Simulation summary

KBiRu2O6 (P4/mmm) by MACE-MPA-0 (machine-learned potential) (remark: without LO-TO splitting) → highest phonon wavenumber at q = 0 (without LO–TO splitting) 677 cm^-1
Ag5Cl4Br (#139) by GFN1-xTB (tight binding) → mean atomic volume 22 Å3/atom
WMo3S6Te2 (#44), -3% (010) biaxial strain by PET-OMAD-S+D3(BJ) (machine-learned potential) → mean atomic volume 17 Å3/atom
scandium calcium bismuth oxide (ScCa2BiO6) (#123) by RPBE → enthalpy of formation -2.1 eV atom⁻¹
K2BrI (P4/mmm) by BLYP → effective mass of electrons 0.37 m₀
chromium cobalt phosphide (CrCoP) (#31) by PBE → mean atomic volume 11 Å3/atom
scandium gallium nitride (Sc3GaN4) (#15) by vdW-DF-cx (remark: doubtful: it includes the strain energy of another functional's geometry) → enthalpy of formation -1.9 eV atom⁻¹
osmium aluminum gallium oxide (Os4AlGaO8) (#216), fixed Fe4AlGaO8 cell by PBEsol → average distance from each atom to its closest neighbor 1.869 Å, average nearest-neighbor distance at the 6-coordinate Os site 2.083 Å
strontium tin telluride (Sr3Sn2Te7) (#139), under an applied pressure of 2 GPa by LDA → computed E_g 0.0 eV
HgSiNP (#156), [11-20] axis strained by +1.5%, remaining dimensions unchanged by PBE (remark: without LO-TO splitting) → highest phonon wavenumber at q = 0 (without LO–TO splitting) 907 cm^-1
Li6Sn5Al (P3m1) by PBE → ρ 4.475 g/cm^3, average distance from each atom to its closest neighbor 2.901 Å, unit-cell parameter a 4.727 Å, c lattice constant 12.70 Å, mean radius of the first coordination shell around the tin site 3.144 Å
scandium indium gallium oxide (ScIn2GaO6) (#146), +2% biaxial (0001) strain at constant perpendicular cell length by PBE → hole conductivity effective mass (directional harmonic mean) 1.875 m₀, mean in-plane stress (negative in compression) 7.737 GPa
antiperovskite ZnCNi3 by PBEsol → computed E_g 0.0 eV
CoNiAl intermetallic (#8), +1% (001) biaxial strain by PBE → net magnetic moment μ 0.3 μB/atom
cubic BTO (#221), +2.4% (001) biaxial strain by PBE → effective mass of electrons 0.64 m₀; vs measured: unstrained BaTiO3 (phase not stated): electron mass = 10 m_e (smallest effective mass, slightly oxygen-deficient)
barium nickel phosphide (BaNi2P2) (#139) by r2SCAN → computed E_g 0.0 eV; vs measured: band gap = 0 eV (a metal, no gap)
InGaPSb (#160), -1.5% (0001) biaxial strain by PET-OMAD-S (machine-learned potential) → E_strained − E_unstrained 3.960 meV/atom, mean in-plane stress (negative in compression) -1.617 GPa
wurtzite indium phosphide, under uniaxial strain of +1.6% in the [1-100] direction by PBEsol → lowest optical-branch frequency at the BZ center (negative for an imaginary mode) 51.93 cm^-1
Cs2Rb2Cl3Br (#99) by PBEsol → mean high-frequency relative permittivity 2.769
PtPdGeSi (#26) by PBE → ρ 10.42 g/cm^3, average distance from each atom to its closest neighbor 2.457 Å, unit-cell parameter a 3.631 Å, b 6.162 Å, c lattice constant 5.730 Å, average nearest-neighbor distance at the 10-coordinate Pd site 2.723 Å
L12 Ni3Mn (Pm-3m) by PBE → net magnetic moment μ 1.2 μB/atom; vs measured: saturation moment per atom = 1.1 μB (Cu3Au type, 0 K, ordered state)
W4SeS7 (#8), -0.8% (100) biaxial strain by PBE (remark: doubtful) → effective mass of electrons 0.48 m₀
Sn3SiO8 (#10) by rigid-ion Morse (force field) → mean atomic volume 11 Å3/atom
MgAgAs-type LuPtSb by r2SCAN (remark: doubtful: the gap is so narrow that the bands may be crossed or inverted) → computed minimum direct band gap 0.128 eV